Simulation summary

GFN1-xTB (tight binding) predicts that tantalum niobium tungsten sulfide (TaNbW2S8) [Pmm2, orthorhombic] has a K0 of 59 GPa.
PET-OMat-S (machine-learned potential) predicts that SiGe [C2/m] (+0.75% biaxial strain in the (100) plane) has an E_strain of 1.312 meV/atom and a mean in-plane stress σ∥ (positive = tensile) of 1.247 GPa.
GW (G0W0 from PBE) gives tetragonal lead titanium oxide a computed minimum direct energy gap of 3.834 eV.
PBEsol predicts that lithium niobium bismuth oxide (Li2NbBiO6) [R3, rhombohedral] (+3% biaxial strain in the (0001) plane) (remark: doubtful) has a directionally averaged hole effective mass (harmonic mean) of 3.266 m_0.
PBE predicts that ZrPCl [P3m1] has a directionally averaged hole effective mass (harmonic mean) of 1.224 m_0.
PBEsol gives intermetallic Fe8PtNi3 [P-3m1, trigonal] (+0.75% uniaxial strain along [0001]) a lattice parameter a of 2.539 Å, a cell length c of 25.01 Å, a mass density of 9.728 g/cm³, a ⟨dNN⟩ of 2.500 Å, a shortest bond length from Fe to its first coordination sphere of 2.487 Å and a longest Fe bond length in the first coordination shell of 2.690 Å.
PBE predicts that scheelite strontium tungstate has a computed minimum direct energy gap of 4.417 eV.
PBEsol predicts that TiO2-II [Pbcn] (-1.5% uniaxial strain along [001], other dimensions held) has a computed minimum direct energy gap of 2.794 eV. In experiments on unstrained TiO2 (anatase, I41/amd), the smallest direct gap is 3.98 eV (experiment quoted from earlier work).
PET-OMat-S (machine-learned potential) predicts that NbSiC2 [R3m] has a K0 of 184 GPa.
PBE gives CuAu-type In0.5Ga0.5P (+1% biaxial strain in the (001) plane) a (001) out-of-plane strain of -0.948 %.
GFN1-xTB (tight binding) predicts that Ga5Al2NAs6 [Cm, monoclinic] (remark: doubtful) has a modulus of rigidity (Hill average) of 25.42 GPa, a modulus of elasticity (Hill average) of 67.16 GPa, a VRH Poisson's ratio of 0.321, a Vickers hardness (empirical model) of 3.838 GPa, a longitudinal acoustic velocity (polycrystalline average) of 4.518 km/s and a transverse elastic wave velocity in the polycrystal of 2.319 km/s.
r2SCAN predicts that intermetallic TiNiAl2 [Pmc21, orthorhombic] (+2% biaxial strain in the (100) plane) has an electronic density of states near the Fermi level (within about 0.2 eV) of 0.744 states/eV per atom.